Fr2CuF5 (space group P4/mmm); PBEsol (remark: doubtful: a reported test of magnetic order or of stability may not show what is said of it); largest spin moment on one atom: 0.525 μB
YPdBC (100) surface (space group P4/nmm, tetragonal), film thickness 9.3 Å; r2SCAN; work function: 3.6 eV
La2Te5 (space group P21/m, monoclinic), phosphorus substitutional on tellurium (P_Te) (site 5 of 5), on 1 of 20 sublattice sites; rVV10 (remark: doubtful: it relaxed to a cell whose proportions differ from the given one's by over 8%); density of states within about 0.4 eV of the Fermi level: 0.254 states/eV per atom
ordered CrW0.5Mo0.5C2 (space group Pmm2, orthorhombic), cobalt substitutional on chromium (Co_Cr) (site 2 of 2), on 1 of 8 sublattice sites; r2SCAN; substitution energy: 1.7 eV
Ni6In2SnSb (11-20) surface (space group P-6m2, hexagonal), film thickness 6.2 Å; r2SCAN; work function: 4.6 eV
BaUTe4 (100) surface (space group C2/m, monoclinic), film thickness 6.1 Å; PBEsol; mean distance to the nearest neighbour: 3.010 Å; distance between the film's outermost nuclei: 3.684 Å; shortest distance between two atoms: 2.821 Å
Ba2ZrMnO6 (space group Fm-3m); HSE06 (remark: not the ground state); Poisson's ratio (Hill average): 0.233; longitudinal speed of sound in a polycrystal: 7.032 km/s; transverse speed of sound in a polycrystal: 4.148 km/s; elastic Debye temperature: 581.6 K
Zr6CI12 (space group R-3, rhombohedral), chlorine substitutional on iodine (Cl_I) (3-fold site), on 1 of 24 sublattice sites; HSE06; theoretical widest gap near the Fermi level: 1.192 eV; theoretical gap between filled and empty levels: 0.645 eV
Ga3Al2B3P8 (space group P222), neutral Al-on-B antisite (site 1 of 3), 32-atom cell; r2SCAN; mean outward shift of the defect site's first shell of neighbours: 0.226 Å; largest shift of a host atom: 0.228 Å
ordered W0.75Mo0.25Si2 (space group P4/mmm, tetragonal), neutral tungsten vacancy (V_W) (site 1 of 2), 48-atom supercell, referenced to the pure elements; BEEF-vdW (remark: doubtful: it includes the strain energy of another functional's geometry); defect formation energy: 3.6 eV
Pt2Cu5Zn (space group Pbam, orthorhombic), gallium substitutional on copper (Ga_Cu) (site 3 of 3), on 1 of 20 sublattice sites; r2SCAN; density of states within about 0.4 eV of the Fermi level: 0.218 states/eV per atom
FeCo7Pt8 (space group C2/m, monoclinic), iridium substitutional on cobalt (Ir_Co) (site 4 of 4), on 1 of 21 sublattice sites; PBEsol; density of states within about 0.4 eV of the Fermi level: 1.132 states/eV per atom; spin polarisation near the Fermi level: -49.43 %; net spin moment of the cell: 54.44 μB; largest spin moment on one atom: 2.987 μB
Sc2GeSe4 (space group R3m, rhombohedral), neutral scandium vacancy (V_Sc) (site 2 of 2), 28-atom supercell; r2SCAN+D3(BJ); mean outward shift of the defect site's first shell of neighbours: 0.043 Å; largest shift of a host atom: 1.056 Å
Ga4Al4N7As (space group Cm, monoclinic), mercury substitutional on aluminum (Hg_Al) (site 3 of 4), 12.5% Hg substitution; LDA; density of states within about 0.4 eV of the Fermi level: 0.028 states/eV per atom
CaTiO3 (space group R-3, rhombohedral); vdW-DF-C09; theoretical widest gap near the Fermi level: 3.778 eV; theoretical gap between filled and empty levels: 3.778 eV [experiment: CaTiO3 (orthorhombic perovskite, Pnma): band gap = 3.5 eV]
MgZn5O6 (space group C2/m, monoclinic); MACE-MPA-0 (machine-learned potential); shear modulus (Hill average): 69.37 GPa; Young's modulus (Hill average): 183.9 GPa; Poisson's ratio (Hill average): 0.326; longitudinal speed of sound in a polycrystal: 6.618 km/s; transverse speed of sound in a polycrystal: 3.365 km/s; elastic Debye temperature: 519.4 K
In3AlP2As2 (space group Amm2), N substituting for As, 1 in 8; r2SCAN; substitution energy: 1.0 eV
Co2Pt3NiCu2 (space group P-1, triclinic); r2SCAN; net moment: 0.7 μB per atom
SrCuInSe3 (space group P21/m), (010) surface, 8.1 Å film; PBEsol; ionization potential: 5.0 eV
YInSnBr6 (space group P312, trigonal), neutral tin self-interstitial (Sn_i), 27-atom supercell, referenced to the pure elements; r2SCAN; defect formation energy: 1.5 eV
Mg4In3Ga2, (110) film, about 8 Å thick (on the ordered crystal's own axes), with Al for the outermost In; HSE06 (remark: doubtful: this k-mesh is coarse for a metal); work function: 3.7 eV
Ti2Nb2C3 (space group C2/m), (001) surface, 10.5 Å film; r2SCAN+SOC (remark: doubtful: it includes the strain energy of another functional's geometry); surface energy: 2.6 J/m²
CdSiP2 chalcopyrite, copper substitutional on silicon (Cu_Si), on 1 of 10 sublattice sites; r2SCAN (remark: doubtful); substitution energy: 2.5 eV
Ca6YSe8 (space group I4/mmm, tetragonal), cadmium substitutional on calcium (Cd_Ca), on 1 of 12 sublattice sites; r2SCAN; lattice constant a: 8.338 Å; lattice constant c: 11.80 Å; mean distance from the doped site to its 6 nearest neighbours: 2.904 Å; change in volume per atom: -0.883 %
Ta3TiCo12 (space group Immm, orthorhombic); PBEsol; net moment: 0.6 μB per atom
Ca2YCu2 (space group P4/mbm, tetragonal); HSE12s; density of states within about 0.4 eV of the Fermi level: 0.612 states/eV per atom
TaW5Pt2 (space group P-4m2, tetragonal); PBEsol; density of states within about 0.4 eV of the Fermi level: 0.942 states/eV per atom; energy of mixing from W3Pt and Ta3Pt in the Pm-3n structure: -1.009 meV/atom
YAsSe (010) surface (space group Pnma, orthorhombic), film thickness 7.7 Å; HSE06; theoretical band gap: 0.7 eV
Hg2ZnSeTe2 (010) surface (space group Cm, monoclinic), film thickness 8.8 Å; r2SCAN; surface energy: 0.2 J/m²
ZrRh3Zn2 (space group P-3m1), (10-10) surface, 3.8 Å film; HSE06; theoretical band gap: 0.0 eV
MgZn5S5Se (space group R3m, rhombohedral); HSE06; theoretical widest gap near the Fermi level: 2.704 eV; theoretical gap between filled and empty levels: 2.704 eV
ordered AlP0.75As0.25 (space group Pmm2, orthorhombic), neutral arsenic vacancy (V_As), 32-atom supercell; r2SCAN; theoretical widest gap near the Fermi level: 0.623 eV; theoretical gap between filled and empty levels: 0.271 eV